Task: estimate the GW (G0W0@PBE) result for GaAl<sub>2</sub>N<sub>3</sub> (No. 156) (-0.75% equibiaxial strain in (10-10)).
Answer: computed smallest direct gap 4.492 eV
Experiment gives GaAl2N3 (alloy, P63mc) a band gap of 4.87 eV (film, optical transmittance and reflectance).

Task: estimate the GFN1-xTB (tight binding) result for BN (P63/mmc) (started as NiAs type).
Answer: volume 5.6 Å³ per atom
Experiment gives BN (F-43m) a volume of 5.91 Å³/atom (diffraction).

Task: estimate the DFT-r2SCAN result for Mn<sub>2</sub>ZnO<sub>3</sub> (No. 71).
Answer: magnetic moment 0.00 μB per atom

Q: What does DFT-PBEsol give for Pb<sub>2</sub>BiVO<sub>6</sub> (No. 123) (pressurized to 12 GPa) (remark: not the ground state)?
A: The spin polarisation near the Fermi level is 88.30 % and the largest spin moment on one atom is 0.821 μB.